{"compound": "AgCu2FeF7", "space_group": "C2/c", "method": "PBE+U", "enthalpy of formation [eV atom⁻¹]": -1.9}
{"compound": "BaFe2Se3", "space_group": "No. 63", "method": "PET-OMat-S (machine-learned potential)", "enthalpy of formation [eV atom⁻¹]": -0.8}
{"compound": "NaInS2", "space_group": "No. 166", "system": "(0001)-plane biaxial strain: +3%", "method": "DFT (PBEsol)", "length of lattice vector a [Å]": 3.914, "length of lattice vector c [Å]": 19.48, "calculated density [g/cm3]": 3.893, "mean nearest-neighbor separation [Å]": 2.727, "smallest first-neighbour distance of indium [Å]": 2.667, "longest In bond length in the first coordination shell [Å]": 2.667, "experiment": "unstrained NaInS2 (R-3m): a = 3.803, c = 19.89 Å (powder, X-ray diffraction)"}
{"compound": "LiNbO3-type MgTiO3", "space_group": "No. 161", "method": "rigid-ion Morse (force field)", "remark": "without LO-TO splitting", "highest-frequency Γ mode without LO–TO splitting [cm-1]": 822, "experiment": "MgTiO3 (R-3): highest zone-centre phonon 714 cm⁻¹ (powder, 293 K, Raman spectroscopy)"}
{"compound": "L12 Fe3Ge", "method": "DFT (PBEsol)", "magnetization M [μ_B/atom]": 1.6, "experiment": "saturation moment per atom 1.65 μB (cubic L1_2 (ε1), 0 K)"}
{"compound": "CdSnS2", "space_group": "No. 160", "system": "+1.5% strain along [1-100], no Poisson relaxation", "method": "PBE+D3(BJ)", "effective mass of electrons [mₑ]": 0.66}
{"compound": "WCo2Ni2Si7", "space_group": "No. 160", "system": "(0001)-plane biaxial strain: -1%", "method": "DFT (PBEsol)", "calculated VBM–CBM gap [eV]": 0.0}
{"compound": "Ge15Si", "space_group": "No. 6", "system": "-1.5% strain applied along the [010] axis", "method": "DFT (PBEsol)", "average volume per atom [A^3/atom]": 23}
{"compound": "tetradymite-type Sb2SeTe2", "system": "+1.5% strain applied along the [11-20] axis", "method": "rev-vdW-DF2", "ΔE vs. the undeformed cell [meV per atom]": 1.188, "axial stress under uniaxial loading (tensile positive) [GPa]": 0.820}
{"compound": "SnGe5Si2", "space_group": "No. 160", "system": "(0001)-plane biaxial strain: +0.75%", "method": "r2SCAN meta-GGA", "D(E) averaged from about 0.2 eV below to about 0.2 eV above EF [states/eV per atom]": 0.025}
{"compound": "BaAl4", "space_group": "No. 139", "system": "(001)-plane biaxial strain: +3%", "method": "DFT-LDA", "softest optical mode frequency at q = 0 (negative if unstable) [cm-1]": 60.13}
{"compound": "PtNi2", "space_group": "No. 10", "system": "(001)-plane biaxial strain: +1.5%", "method": "PET-OMat-S (machine-learned potential)", "average volume per atom [A^3/atom]": 13}
{"compound": "MnSn3Te4", "space_group": "No. 221", "method": "SevenNet-0 (machine-learned potential)", "remark": "not the ground state", "softest optical mode frequency at q = 0 (negative if unstable) [cm-1]": -81.96}
{"compound": "CoZrH3", "space_group": "No. 63", "system": "ferromagnetic", "method": "rev-vdW-DF2", "calculated VBM–CBM gap [eV]": 0.0}
{"compound": "Na2Sb2TeSe3", "space_group": "No. 6", "system": "(001)-plane biaxial strain: -2%", "method": "HSE06@PBE", "calculated VBM–CBM gap [eV]": 1.3}
{"compound": "B2 RuAl", "space_group": "No. 221", "system": "+1.6% strain applied along the [001] axis", "method": "r2SCAN+rVV10", "calculated VBM–CBM gap [eV]": 0.0, "experiment": "unstrained RuAl (Pm-3m): band gap 0 eV (metallic, no gap)"}
{"compound": "CsCa2Nb3O10", "space_group": "No. 123", "method": "r2SCAN meta-GGA", "enthalpy of formation [eV atom⁻¹]": -3.0}
{"compound": "Ge3C2Si", "space_group": "P63/mmc", "method": "PET-OMAD-S (machine-learned potential)", "average volume per atom [A^3/atom]": 13}
{"compound": "sulvanite-type Cu3TaS4", "space_group": "P-43m", "system": "on the lattice of Cu3TaSe4", "method": "PET-OMAD-S (machine-learned potential)", "longitudinal wave velocity of the polycrystalline aggregate [km s⁻¹]": 3.467, "aggregate shear-wave velocity VS [km s⁻¹]": 2.124, "θD from elastic constants [K]": 249.5}
{"compound": "ZnO", "system": "free-standing 2D crystal, both in-plane lattice constants changed by +1.5%", "method": "PBE+D3", "electron affinity χ [eV]": 3.6}
{"compound": "Ga4TeSe3", "space_group": "No. 156", "system": "+0.75% strain applied along the [1-100] axis", "method": "HSE06@PBE", "calculated VBM–CBM gap [eV]": 1.0}
{"compound": "Zr3CN", "space_group": "R-3", "method": "r2SCAN meta-GGA", "calculated VBM–CBM gap [eV]": 0.0}
{"compound": "rock salt RbBr", "space_group": "No. 225", "system": "-1% strain applied along the [001] axis", "method": "HSE06@PBE", "calculated direct band gap [eV]": 5.461, "experiment": "unstrained RbBr (Fm-3m): optical gap 6.6 eV (lowest absorption peak)"}
{"compound": "Al4P3As", "space_group": "No. 38", "method": "DFT-LDA", "effective mass of electrons [mₑ]": 0.31}